Computed values

Crystal	Space group	expt.	Theory	Volume [Å³ per atom]
cesium indium aluminum chloride (Cs2InAlCl6)	Fm-3m	-	r2SCAN+rVV10	29.9
SnBSe3	P1	-	r2SCAN+rVV10	24.7
potassium barium manganese bromide (KBaMnBr5)	C2/c	-	r2SCAN+U+rVV10	38.8
lithium protactinium plutonium selenide (Li3Pa2PuSe6)	C2/m	-	DFT-r2SCAN	23.7
YSc11	P6/mmm	-	DFT-r2SCAN	25.9
Ca2IrPtAl4	Amm2	-	DFT-r2SCAN	20.1
Cs3RbCu2F9	P-3m1	-	DFT-r2SCAN	17.3
Pd-Ag-Zn compound Pd5Ag2Zn	I4/mmm	-	DFT-r2SCAN	15.3
Ca-Ag-In compound Ca2Ag4In3	Cmce	-	DFT-r2SCAN	22.9
Bi (bismuth)	Pnma	Bi (R-3m): volume = 35.38 Å³/atom (diffraction)	r2SCAN+rVV10	34.7
InSnSe2	I4mm	-	r2SCAN+rVV10	25.7
Ca6N3I2Cl	P-3m1	-	DFT-r2SCAN	21.5
gold gallium sulfide (AuGaS2)	Fdd2	-	DFT-r2SCAN	22.1
Cs2Se2O5	Cm	-	r2SCAN+rVV10	20.8
Sr2Mg4InSn3	P-4m2	-	DFT-r2SCAN	27.8
V-Ir compound V3Ir7	C2/m	-	DFT-r2SCAN	13.8
LaYMo2O8	I-4	-	r2SCAN+U	13.3
Y-Ga compound Y2Ga3	Cmcm	-	DFT-r2SCAN	22.1
Hf-Au-In compound HfAuIn	I4/mmm	-	DFT-r2SCAN	21.8
calcium tantalum germanide (CaTaGe)	P4/nmm	-	DFT-r2SCAN	22.0
Ba-Mg-Al compound Ba2Mg9Al3	C2/c	-	DFT-r2SCAN	25.2
Cr2GeN	R-3m	-	DFT-r2SCAN	11.9
thallium copper ruthenium chloride (TlCu2RuCl8)	P-1	-	r2SCAN+rVV10	23.9
CaWN3	C2/m	-	DFT-r2SCAN	13.9
rubidium cerium zirconium selenide (Rb2Ce2ZrSe6)	C2/m	-	r2SCAN+rVV10	33.3
Li2MnPoO6	Pnn2	-	DFT-r2SCAN	10.6
C9H16N2O6	Cc	-	r2SCAN+rVV10	8.1
Co3RhPd	Cmcm	-	DFT-r2SCAN	12.5
ReO2F3	P21/c	-	r2SCAN+rVV10	13.1
SrCa2MgRh	P4/mmm	-	DFT-r2SCAN	32.1
Ni-Pd compound NiPd2	C2/m	-	DFT-r2SCAN	13.8
CmRe2O8	Fm-3m	-	DFT-r2SCAN	20.4